Computed values

formula & space group & lab value & method & average volume per atom [A^3/atom] \\
\hline
AgCu$_4$Al$_3$ & P3m1 & - & DFT (r2SCAN) & 13.8 \\
In4AlAsSb4 & I-4m2 & - & PET-OMat-S (machine-learned potential) & 33.8 \\
KTaO3 & C2/c & KTaO3 (Pm-3m): volume 12.69 Å³/atom (298 K, diffraction) & hybrid DFT (HSE06) & 16.3 \\
TaV$_5$Ni$_2$ & P$\bar{4}$m2 & - & PET-OMat-S (machine-learned potential) & 13.3 \\
MoFe$_2$Pt$_3$ & P4/mmm & - & SevenNet-l3i5 (machine-learned potential) & 14.3 \\
MoWMnAl & F$\bar{4}$3m & - & DFT (PBEsol) & 14.2 \\
ScZrN$_2$ & P4/mmm & - & PET-OMat-S (machine-learned potential) & 11.8 \\
CaCr$_2$B$_6$ & Immm & - & MACE-MPA-0 (machine-learned potential) & 9.2 \\
barium zirconate & I4/mcm & BaZrO3 (Pm-3m): volume 14.73 Å³/atom (diffraction) & hybrid DFT (HSE06) & 14.7 \\
MgBi$_2$ & C2/m & - & DFT (r2SCAN) & 29.1 \\
OsOBr$_2$ & Immm & - & rev-vdW-DF2 & 21.0 \\
fergusonite LuNbO4 & C2/c & - & DFT (PBEsol) & 11.7 \\
Cd$_2$TeSe & P3m1 & - & DFT (r2SCAN) & 32.0 \\
V$_2$CoNi$_5$ & I4/mmm & - & SevenNet-l3i5 (machine-learned potential) & 11.2 \\
LiVOsSn & F$\bar{4}$3m & - & hybrid DFT (HSE06) & 14.6 \\
W$_5$Ag$_3$ & Immm & - & DFT (r2SCAN) & 16.2 \\
ZnReF$_6$ & R$\bar{3}$ & - & SevenNet-l3i5 (machine-learned potential) & 14.1 \\
Eu2PI & R-3m & volume 32.98 Å³/atom (diffraction) & SevenNet-l3i5 (machine-learned potential) & 32.5 \\
4H-silver & - & volume 18.04 Å³/atom (diffraction) & r2SCAN+D3(BJ) & 16.9 \\
Mg$_2$CdHgSe$_4$ & I$\bar{4}$ & - & WC & 27.6 \\
rock-salt strontium polonide & - & volume 39.23 Å³/atom (diffraction) & DFT (r2SCAN) & 40.3 \\
Ir2Co3Ag & P3m1 & - & DFT (PBEsol) & 12.9 \\
Ta$_4$OsRu$_3$ & C2 & - & DFT (r2SCAN) & 16.0 \\
Ca$_3$SbBr$_3$ & Pm$\bar{3}$m & - & DFT (PBEsol) & 31.4 \\